crystal  space group  method  remark  result  lab value
cerium vanadate  I4₁/amd, No. 141  revTPSS  -  lattice constant a 7.363 Å; c-axis length 6.443 Å  a = 7.398, c = 6.498 Å
SrFe12O19  P63/mmc  PBE+U  -  spin moment per Fe atom 3.87 Bohr magnetons; spin moment per O atom 0.38 Bohr magnetons  -
cubic BaSnO3  Pm-3m  r²SCAN  -  lattice constant a 4.131 Å  a = 4.112 Å (cubic perovskite)
defect chalcopyrite cadmium indium telluride  -  optB86b-vdW  -  lattice constant a 6.287 Å; c-axis length 12.527 Å  a = 6.205, c = 12.401 Å (X-ray diffraction)
cubic GaMo₄S₈  -  PBE0  -  calculated band gap 1.56 eV  -
Y5Pb3  P63/mcm  r²SCAN+rVV10  -  lattice constant a 8.999 Å; c-axis length 6.621 Å  -
CdCsSe₃Tb  Cmcm, No. 63  revPBE  4f levels left out  calculated band gap 2.13 eV  band gap = 2.6 eV (single crystal, (001) face)
phosphorus pentaselenide  P2₁/c, No. 14  AM05  -  mean atomic volume 30.9 Å^3/atom  volume = 26.97 Å³/atom (295 K, diffraction)